Computed values

cubic GeTiO3 | HSEsol | calculated band gap 3.12 eV
Ge2Sb2Te5 in Cm, +3% uniaxial strain along [001] | DFT-r2SCAN (remark: doubtful: the k-points may have missed a band edge, or a crossing of bands) | calculated band gap 0.16 eV; vs measured: unstrained Ge2Sb2Te5 (hexagonal, P-3m1): optical gap 0.5 eV
Mo2Se3Te in P3m1, #156 | PBE+rVV10L | calculated band gap 0.73 eV; vs measured: Mo2Se3Te (alloy, P63/mmc): optical gap 1.42 eV (1 layer, photoluminescence peak)
V3MnLi2O8 in R3m, #160, 2 GPa | DFT-PBE | calculated band gap 0.29 eV
MoWO4 in P-6m2, #187, 4 GPa | rev-vdW-DF2 | calculated band gap 0.45 eV
Sn5Ge in Cm, #8, +3.6% biaxial strain parallel to (010), zero out-of-plane strain | DFT-PBE | calculated band gap 0.00 eV
Ti2SrPbO6 in P4mm, #99 | HSEsol | calculated band gap 3.23 eV; vs measured: Pb0.5Sr0.5TiO3 (alloy): optical gap 3.55 eV (film)
GeSi2O6 in C222, #21, biaxially strained by +0.75% in the (001) plane | PBE+D3(BJ) | calculated band gap 4.45 eV